{"compound": "RbFeS2", "space_group": "Immm", "method": "r2SCAN meta-GGA", "atomic volume [Å³/atom]": 27.1}
{"compound": "O2 Si1", "space_group": "I-43m, no. 217", "method": "r2SCAN meta-GGA", "atomic volume [Å³/atom]": 18.8, "experiment": "O2 Si1 (P3121): volume = 12.62 Å³/atom (diffraction)"}
{"compound": "Mg1 P1 Pd5", "space_group": "P4/mmm, no. 123", "method": "r2SCAN meta-GGA", "atomic volume [Å³/atom]": 15.1}
{"compound": "Cl10 Sc7", "space_group": "Cm, no. 8", "method": "r2SCAN meta-GGA", "atomic volume [Å³/atom]": 24.7, "experiment": "Cl10 Sc7 (C2/m): volume = 23.71 Å³/atom (diffraction)"}
{"compound": "Co1 Li2 O4 Ti1", "space_group": "C2, no. 5", "method": "r2SCAN meta-GGA", "atomic volume [Å³/atom]": 8.8}
{"compound": "GdW2N4", "space_group": "Pc", "method": "r2SCAN meta-GGA", "atomic volume [Å³/atom]": 12.5}
{"compound": "Co1 Cr2 O6", "space_group": "P4_2/mnm, no. 136", "method": "r2SCAN+U", "atomic volume [Å³/atom]": 9.2}
{"compound": "HfTaSe", "space_group": "P4/mmm", "method": "r2SCAN+rVV10", "atomic volume [Å³/atom]": 20.0}
{"compound": "As1 Ni1 O6 Sc1", "space_group": "P312, no. 149", "method": "r2SCAN+U", "atomic volume [Å³/atom]": 10.0}
{"compound": "Hf1 Ti2", "space_group": "P6/mmm, no. 191", "method": "r2SCAN meta-GGA", "atomic volume [Å³/atom]": 18.9}
{"compound": "As5 La3 Zr1", "space_group": "P6_3/mcm, no. 193", "method": "DFT (PBE)", "atomic volume [Å³/atom]": 24.2}
{"compound": "Ca1 Mg1 O4 Si1", "space_group": "C2/c, no. 15", "method": "r2SCAN meta-GGA", "atomic volume [Å³/atom]": 11.2, "experiment": "Ca1 Mg1 O4 Si1 (Pnma): volume = 12.24 Å³/atom (diffraction)"}
{"compound": "Al3 Li8 Si5", "space_group": "P-43m, no. 215", "method": "DFT (PBE)", "atomic volume [Å³/atom]": 15.1}
{"compound": "Ta5 Zn18", "space_group": "C2/m, no. 12", "method": "r2SCAN meta-GGA", "atomic volume [Å³/atom]": 15.2}
{"compound": "Bi2 Pd3", "space_group": "Pmmn, no. 59", "method": "r2SCAN meta-GGA", "atomic volume [Å³/atom]": 20.3}
{"compound": "Mn1 O2", "space_group": "R-3m, no. 166", "method": "r2SCAN meta-GGA", "atomic volume [Å³/atom]": 10.9, "experiment": "Mn1 O2 (P42/mnm): volume = 9.25 Å³/atom (diffraction)"}
{"compound": "Pt2NiGe", "space_group": "Fmmm", "method": "r2SCAN meta-GGA", "atomic volume [Å³/atom]": 13.9}
{"compound": "Ni1 O3 Sc1", "space_group": "Cmcm, no. 63", "method": "r2SCAN+U", "atomic volume [Å³/atom]": 10.7}
{"compound": "Bi2 La2 Pd1 Pt1", "space_group": "I-42d, no. 122", "method": "r2SCANh", "atomic volume [Å³/atom]": 27.6}
{"compound": "Tl2PbCdSe4", "space_group": "I222", "method": "r2SCAN+rVV10", "atomic volume [Å³/atom]": 26.3}
{"compound": "Ag1 Bi2 O6 Sb1", "space_group": "R3, no. 146", "method": "r2SCAN+rVV10", "atomic volume [Å³/atom]": 14.3}
{"compound": "RbMoF4", "space_group": "C2", "method": "r2SCAN meta-GGA", "atomic volume [Å³/atom]": 21.6}
{"compound": "Cu6 S4 Tl1", "space_group": "I4/mmm, no. 139", "method": "r2SCAN meta-GGA", "atomic volume [Å³/atom]": 16.7}
{"compound": "kesterite-type Cu2NiSnS4", "method": "r2SCAN+rVV10", "atomic volume [Å³/atom]": 18.8}